Formula & Symmetry & Functional & Remark & Result & measured \\
\hline
NiCs₂GeBr₆ & P-3m1, #164 & r²SCAN & - & largest local moment 1.56 μB; spontaneous magnetization 0.00 T; lowest energy among non-FM spin configurations, referenced to FM -3 meV per magnetic atom & - \\
CrCu₂Cl₅ & Cm, #8 & PBE & - & largest local moment 2.81 μB; spontaneous magnetization 0.20 T; lowest energy among non-FM spin configurations, referenced to FM 2 meV per magnetic atom & - \\
CrRb₂I₄Br & I4mm, #107 & r2SCAN+U & the magnetic order is undecided & largest local moment 2.94 μB; spontaneous magnetization 0.10 T; lowest energy among non-FM spin configurations, referenced to FM 0.0 meV per magnetic atom & - \\
CrGaSe₃ & Fddd, #70 & PBE & - & largest local moment 2.73 μB; spontaneous magnetization 0.00 T; lowest energy among non-FM spin configurations, referenced to FM -2 meV per magnetic atom & - \\
Fe₂LiF₆ & P4₂/mnm, #136 & r²SCAN & - & largest local moment 3.75 μB; spontaneous magnetization 0.00 T; lowest energy among non-FM spin configurations, referenced to FM -50 meV per magnetic atom & - \\
FeNa₂IO₆ & R-3, #148 & r²SCAN & - & largest local moment 3.87 μB; spontaneous magnetization 0.00 T; lowest energy among non-FM spin configurations, referenced to FM -66 meV per magnetic atom & - \\
wurtz-stannite SnMnAg₂S₄ & - & r²SCAN & - & largest local moment 4.18 μB; spontaneous magnetization 0.00 T; lowest energy among non-FM spin configurations, referenced to FM -3 meV per magnetic atom & - \\
PdNiCo₄ & P-6, #174 & r²SCAN & - & largest local moment 2.05 μB; spontaneous magnetization 1.44 T; absolute DOS spin polarization at EF 62 %; lowest energy among non-FM spin configurations, referenced to FM 136 meV per magnetic atom & - \\
MnBeSr₂N₄ & Cmc2₁, #36 & r²SCAN & - & largest local moment 0.89 μB; spontaneous magnetization 0.00 T; lowest energy among non-FM spin configurations, referenced to FM -2 meV per magnetic atom & - \\
AlPtLa & I4₁md, #109 & r²SCAN & the magnetic order is undecided & largest local moment 0.04 μB; spontaneous magnetization 0.03 T; absolute DOS spin polarization at EF 11 %; lowest energy among non-FM spin configurations, referenced to FM 2.3 meV per magnetic atom & - \\
sodium ferrite & C2/c, #15 & r2SCAN+U & - & largest local moment 3.68 μB; spontaneous magnetization 0.00 T; lowest energy among non-FM spin configurations, referenced to FM -307 meV per magnetic atom & NaFeO2 (R-3m): saturation moment per atom 1.25 μB (in a saturating field, pulsed-field magnetization to 25 T); NaFeO2 (β, Pna21): ordered moment 4.2 μB (for Fe, 290 K) \\
manganese monoarsenide & I4/mmm, #139 & r²SCAN & - & largest local moment 3.89 μB; spontaneous magnetization 0.00 T; lowest energy among non-FM spin configurations, referenced to FM -307.9 meV per magnetic atom & MnAs (NiAs type, P63/mmc): ordered moment 3.4 μB (for Mn); MnAs (P63/mmc): saturation magnetisation 1.09 T (low temperature, T to 0 K) \\
MnCrAsO6 & P312 & r²SCAN & - & largest local moment 2.41 μB; spontaneous magnetization 0.00 T; lowest energy among non-FM spin configurations, referenced to FM -30 meV per magnetic atom & - \\
CrReRuP & I-4 & r²SCAN & - & largest local moment 2.19 μB; spontaneous magnetization 0.00 T; absolute DOS spin polarization at EF 0.0 %; lowest energy among non-FM spin configurations, referenced to FM -63.9 meV per magnetic atom & - \\
NiPbCs₂F₆ & Fm-3m, #225 & r2SCAN+U & - & largest local moment 1.75 μB; spontaneous magnetization 0.00 T; lowest energy among non-FM spin configurations, referenced to FM -2.7 meV per magnetic atom & - \\
CeLiO₂ & P2₁/c, #14 & r2SCAN+U & the magnetic order is undecided & largest local moment 0.93 μB; spontaneous magnetization 0.23 T; lowest energy among non-FM spin configurations, referenced to FM 0.0 meV per magnetic atom & - \\